DFT results

Pb4SnS5 in I4/mmm / PBEsol / cell length a 4.150 Å / lattice parameter c 29.35 Å
ordered ZnSe₀.₅Te₀.₅ in R3m / HSE06 / calculated widest gap in the density of states around E_F 1.560 eV / calculated electronic gap between occupied and empty levels 1.560 eV; vs experiment: ZnSe0.5Te0.5 (alloy, F-43m): band gap = 2.3 eV
K in Im-3m, (111) surface, 7.6 Å film / r2SCAN (remark: doubtful: the k-mesh, or the interpolation on it, may be too coarse) / WF 2.08 eV; vs experiment: K (Im-3m): work function = 2.3 eV (approximate)
In₃Al₂P₂As₃ in Cm, neutral Al on the In site (next to 4 As), 30-atom cell, μ_i = μ_i(pure element) / PBE / formation energy -0.67 eV
WS₂ in P6₃/mmc, 2D sheet, 2L / HSE06 / calculated lowest direct bandgap 2.378 eV; vs experiment: WS2 (P63/mmc): smallest direct gap = 1.97 eV (roughly, as the A exciton's energy, at an unstated temperature, by spectroscopic ellipsometry, on exfoliated multilayer flakes)
ordered Si₀.₅Ge₀.₅ in R3̄m, (0001)-oriented surface, 6.4 Å thick hydrogen-passivated film / GLLB-SC / calculated lowest direct bandgap 2.354 eV
ordered Si₁.₅Ge₁.₅N₄ in C2 / PBEsol / electron effective mass 0.37 m₀
half-Heusler ScPdSb, (110)-oriented surface, 6.7 Å slab / PBEsol / average nearest-neighbor distance ⟨d_NN⟩ 2.662 Å / vertical distance between the film's topmost and bottommost nuclei 4.752 Å / shortest interatomic contact 2.587 Å
In₂Ga₃AlAs₃P₃ in P1 / GFN1-xTB (tight binding) / Voigt–Reuss–Hill shear modulus 29.17 GPa / Hill Young's modulus E_H 76.26 GPa / maximum zone-centre vibrational frequency of the computational cell 396.8 cm^-1 / Poisson's ratio (Voigt–Reuss–Hill average) 0.307 / Vickers hardness (empirical model) 4.405 GPa / speed of sound (longitudinal, polycrystalline) 4.763 km/s
Ga2S3 in R-3c, (11-20) surface, 9.3 Å film / r²SCAN+D3(BJ) / calculated lowest direct bandgap 1.020 eV; vs experiment: bulk Ga2S3 (Cc): band gap = 3.2 eV
LiAgF₂ in R3̄m, (101̄0)-oriented surface, 5.1 Å slab / PBEsol / average nearest-neighbor distance ⟨d_NN⟩ 1.909 Å / vertical distance between the film's topmost and bottommost nuclei 4.326 Å / shortest interatomic contact 1.756 Å
LiSi₂N₃, slab cut parallel to the (110) plane, ≈9-Å-thick layer with the outermost Li substituted by Na, indices in the ordered crystal's lattice basis / PBE / electron affinity (EA) 1.19 eV
LaAlO₃ in Imma / HSE06@PBE / calculated widest gap in the density of states around E_F 5.597 eV / calculated electronic gap between occupied and empty levels 5.597 eV; vs experiment: LaAlO3 (R-3c): band gap = 5.6 eV (single crystal, optical measurement)
rock-salt ScS in Fm3̄m / r2SCAN / mean density of states in a window of roughly ±0.2 eV centred on E_F 0.491 states/eV per atom / average Fermi velocity 7.785 10⁵ m/s
ordered Mg₀.₄Zn₀.₆S in Cm / PBEsol / calculated widest gap in the density of states around E_F 2.284 eV / calculated electronic gap between occupied and empty levels 2.284 eV
face-centered cubic Cu, (111)-oriented surface, 16.8 Å slab / PBE+D3 / WF 4.82 eV; vs experiment: work function = 4.94 eV (single crystal, (111) face, clean surface)
In₂GaAl₃P₃As₃ in Cm, (010)-oriented surface, 12.1 Å slab / r2SCAN / ionisation energy 5.49 eV
Mg₂SnSiN₄ in I4̄ / HSE06+D3(BJ) / calculated widest gap in the density of states around E_F 3.432 eV / calculated electronic gap between occupied and empty levels 3.432 eV
InGaTe2 in R-3m, (11-20) surface, 6.3 Å film / PBEsol (remark: doubtful) / shortest interatomic contact 2.576 Å
HgTe in F-43m, (110) surface, 11.5 Å film / LDA / ionisation energy 5.09 eV; vs experiment: HgTe (F-43m): ionisation energy = 5.5 eV (photoelectric threshold)
orthorhombic ZnSiN₂ in Pna2₁, (100)-oriented surface, 7.9 Å slab / PBE (remark: doubtful: it includes the strain energy of another functional's geometry) / surface formation energy 2.09 J/m²
TiMoSeTe₃ in P3m1, Sb-for-Mo substitution, substituted fraction x = 1/4 / rev-vdW-DF2 (remark: doubtful) / substitution energy E_sub 2.52 eV
δ′-NbN in P6₃/mmc, (101̄0)-oriented surface, 10.3 Å slab / PBE / surface formation energy 2.23 J/m²
ilmenite NaSbO₃, (112̄0)-oriented surface, 5.3 Å slab / HSE06@PBE / calculated band gap 4.03 eV; vs experiment: bulk NaSbO3 (ilmenite, R-3): band gap = 3.6 eV